First-principles data

formula	symmetry	case	method	remark	result	experiment
marshite (CuI)	-	-	WC	-	bulk modulus 53 GPa	bulk modulus = 36.6 GPa (powder, high-pressure neutron diffraction)
Mg2Zn2S3Se	P3m1	(11-20) surface, 3.9 Å film	PBE0@PBE	-	ionization potential 7.43 eV	-
Li2SnN2	P-3m1	(10-11) surface, 5.1 Å film	GGA-PBEsol	-	electron affinity (EA) 2.75 eV	-
LaNbO4(001)	I41/a	5.9 Å film	PBE0@PBE	-	calculated minimum vertical band gap 7.069 eV	bulk LaNbO4 (monoclinic fergusonite, C2/c): band gap = 4.35 eV (powder, UV-vis diffuse reflectance)
HfPtSe2Te2	-	neutral Te-on-Se antisite (next to 1 Hf and 2 Pt) in a sheet, 36-atom cell	GGA-PBE	doubtful	WF 4.31 eV	-
stranskiite (CuZn2As2O8)	-	(001) facet, 12.6 Å film	GGA-PBEsol	-	largest atomic spin magnetic moment 0.602 Bohr magnetons	-
InAl2GaAs3Sb(010)	Cm	10.4 Å film	r²SCAN	-	mean nearest-neighbour distance 2.490 Å; slab thickness d between the centres of the outermost atoms 9.057 Å; minimum interatomic distance 2.415 Å	-
Mo	Im-3m	(001) surface, 7.8 Å film	GGA-PBEsol	-	mean nearest-neighbour distance 2.637 Å; slab thickness d between the centres of the outermost atoms 5.968 Å; minimum interatomic distance 2.614 Å	-
InGaPAs	R3m	neutral In vacancy, 28-atom cell	SCAN	doubtful: the moment doesn't fit the electron count, so bands are partly filled on this k-mesh	total spin moment per cell 0.702 Bohr magnetons; largest atomic spin magnetic moment 0.091 Bohr magnetons	-
BiBr3	C2/m	nanosheet, 1 layer	r²SCAN+D3(BJ)	-	electron affinity (EA) 4.09 eV	-
Ga3PAs2	Imm2	-	DFT-LDA	-	calculated minimum vertical band gap 0.353 eV	-
PbSn3O4	Amm2	-	optB86b-vdW	-	calculated minimum vertical band gap 1.620 eV	-